{"formula": "Pd₆BiSb₃Se₄", "sg": "Cm", "xc": "PET-OMAD-S (machine-learned potential)", "bulk modulus [GPa]": 70}
{"formula": "YPb₂VO₆", "sg": "Amm2", "xc": "DFT (PBEsol)", "bulk modulus [GPa]": 68}
{"formula": "TiNiS₂", "sg": "Imm2", "xc": "MACE-MPA-0 (machine-learned potential)", "bulk modulus [GPa]": 94}
{"formula": "arsenic (As)", "sg": "Pm3̄m", "xc": "MACE-MPA-0 (machine-learned potential)", "bulk modulus [GPa]": 84, "experiment": "As (R-3m): bulk modulus 63.1 GPa (298 K)"}
{"formula": "TaNbN2", "sg": "P-6m2", "xc": "DFT (PBEsol)", "bulk modulus [GPa]": 356}
{"formula": "Si4Ge3C", "sg": "P-43m", "xc": "DFT (PBE)", "bulk modulus [GPa]": 92}
{"formula": "ScTaC₂", "sg": "R3̄m", "xc": "DFT (PBEsol)", "bulk modulus [GPa]": 246}
{"formula": "Hf3TiC2N2", "sg": "P4mm", "xc": "DFT (PBE)", "bulk modulus [GPa]": 247}
{"formula": "RuCu₄Al₁₀", "sg": "R3̄m", "xc": "MACE-MPA-0 (machine-learned potential)", "bulk modulus [GPa]": 100}
{"formula": "AlGaAs₂", "sg": "Cm", "xc": "GFN1-xTB (tight binding)", "bulk modulus [GPa]": 61}
{"formula": "CdAl₂SnSb₄", "sg": "Cm", "xc": "PET-MAD-S 1.6 (machine-learned potential)", "bulk modulus [GPa]": 46}
{"formula": "rock-salt indium nitride", "xc": "r2SCAN meta-GGA", "bulk modulus [GPa]": 186, "experiment": "bulk modulus 170 GPa"}
{"formula": "Hf₃TiAuZn", "sg": "Cm", "xc": "PET-OMat-S (machine-learned potential)", "bulk modulus [GPa]": 115}
{"formula": "Ge₂N₂O", "sg": "Cmc2₁", "xc": "DFT (PBEsol)", "bulk modulus [GPa]": 78}
{"formula": "ScAlO3", "sg": "R3c", "xc": "MACE-MPA-0 (machine-learned potential)", "bulk modulus [GPa]": 180, "experiment": "ScAlO3 (orthorhombic perovskite, Pnma): bulk modulus 218 GPa (298 K)"}
{"formula": "Sn₃GeF₈", "sg": "C2", "xc": "DFT (PBE)", "bulk modulus [GPa]": 8}